In3BNP3 (Cm)
functional: HSE06
V/N: 19.3 Å³/atom

wurtzite boron phosphide (#186), -2% biaxial strain in the (0001) plane
functional: TASK
theoretical minimum direct band gap: 2.928 eV
observed: BP (F-43m): smallest direct gap = 4.25 eV (film, photo- and electroreflectance)

ordered Mg<sub>0.5</sub>Zn<sub>0.5</sub>O (#156), 4 + 4 superlattice
functional: r2SCAN
theoretical bandgap: 1.76 eV
observed: Mg0.5Zn0.5O (alloy): band gap = 4.5 eV (film, metastable solid solution)

InPbCsCl<sub>6</sub> (#149), -2.4% uniaxial strain along [11-20], other dimensions held
functional: r2SCAN
energy relative to the unstrained structure: 1.610 meV atom⁻¹
σ (uniaxial, tension positive): -0.581 GPa

PtPdH<sub>6</sub> (#148)
functional: rev-vdW-DF2
minimum optical phonon frequency ω<sub>min</sub> at the Γ point (imaginary modes negative): 109.1 1/cm

LiTi<sub>2</sub>Sb<sub>3</sub> (#115)
functional: PBEsol
remark: without LO-TO splitting
ω<sub>max</sub>(Γ): 414 1/cm

CdMn4Se4Te (Cm), on the lattice of CdZn4Se4Te
functional: PBEsol+DMFT
largest long-lived d-shell local moment in the paramagnetic state: 4.753 Bohr magnetons
largest instantaneous d-shell moment m<sub>inst</sub>: 4.779 Bohr magnetons

ordered Zr<sub>0.5</sub>Ti<sub>0.5</sub>Zn<sub>2</sub> (#216), +1.5% biaxial strain in the (001) plane
functional: r2SCAN
net magnetization: 0.43 μB/atom

rock-salt barium oxide
functional: LDA
theoretical minimum direct band gap: 1.707 eV
observed: smallest direct gap = 3.98 eV (NaCl type, single crystal, 2 K, direct gap at X point)

NiNbSi (#139), on the lattice of ZrNiSi
functional: MS2
electronic density of states near the Fermi level (within about 0.2 eV): 0.771 states/eV per atom

WTa<sub>3</sub>Hf<sub>2</sub>C<sub>6</sub> (#164)
functional: PBEsol
minimum optical phonon frequency ω<sub>min</sub> at the Γ point (imaginary modes negative): 78.88 1/cm

ordered Sc<sub>0.25</sub>Al<sub>0.75</sub>N (#6)
functional: HSE06
theoretical bandgap: 4.92 eV